Simulation summary

formula; symmetry; system; method; remark; result; observed
AgMg2AlTe4; I-42m; bands: hse06, direction: fastest, kelvin: 300, field: 20, length: 50, deformation: 1.7; ensemble Monte Carlo (on r²SCAN's valleys corrected by HSE06, with an input set by hand); with an input chosen by hand; "average electron velocity over the first 50 nm at 20 kV/cm 0.85 10⁷ cm/s; MC-simulated electron mobility μn along the applied field 690 cm²/Vs"; -
BeAl2Te4; I-4; (100) surface; DFT-r2SCAN; -; E_vac − E_VBM 5.46 eV; -
Ir5In2Sn5; I4mm; (211) surface; DFT-r2SCAN; -; γ_surf 1.21 J m⁻²; -
double perovskite LiLa2TaO6; -; -; DFT-HSE06; -; formation energy -3.23 eV per atom; -
Mg3CdO4; Pmn2_1; -; r²SCAN+rVV10; -; "lattice thermal conductivity κa at room temperature from r2SCAN BTE calculations 19.91 W/(m K); lattice contribution to the thermal conductivity along b at room temperature (Boltzmann transport, r2SCAN meta-GGA) 18.21 W/(m K); r2SCAN BTE lattice thermal conductivity along c at room temperature 24.51 W/(m K); phonon mean free path at 50% cumulative lattice thermal conductivity at room temperature (BTE, r2SCAN) 182.8 nm; average LTC at room temperature excluding isotope scattering, from r2SCAN Boltzmann transport calculations 21.75 W/(m K); proportion of heat-carrying phonon scattering due to four-phonon interactions in an r2SCAN BTE calculation at room temperature 6.2 %"; -
Cu2SiS3; Cmc21; -; DFT-HSE06; -; calculated direct band gap 2.63 eV; Cu2SiS3 (Cc): band gap 2.56 eV (powder)
BaCaGa4O8; P-31m; -; DFT-r2SCAN; -; magnetic moment per atom 0.00 μB/atom; -
Rh3InPbS2; R-3m; -; r²SCAN+rVV10; -; calculated bandgap 0.00 eV; -
Tb3Tm; I4/mmm; -; DFT-r2SCAN; 4f levels left out; calculated bandgap 0.00 eV; -
Pb3TiO5; P2_1; -; r²SCAN+rVV10; -; "crystal density 8.02 g/cm3; formation energy with respect to competing phases 47 meV per atom; cohesive energy 5.13 eV per atom"; -
Ca3MnN3; Cmcm; -; DFT-r2SCAN; -; calculated bandgap 0.45 eV; -
CuGaTeS; I212121; -; HSEsol, of the electrons alone, at long wavelengths; -; "birefringence Δn 0.018; refraction index 2.847"; -
Ca5Ga2Sb6; Pbam; start: HSE06; GW (G₀W₀@HSE06); -; calculated bandgap 0.58 eV; optical gap 0.43 eV (Ca5Ga2As6 type, optical absorption)
Nd2MgGe2; P4/mbm; -; phonons alone in r²SCAN, at 300 K; -; electron mean free path λ at room temperature (r2SCAN) 6.7 nm; -
HfZr4C4; C2/m; (31-2) surface; DFT-r2SCAN; -; electron work function 3.37 eV; -
CuMo2O7; P2/c; -; r²SCAN+U, with HSE06's ε∞; -; static dielectric constant κ 10.4; -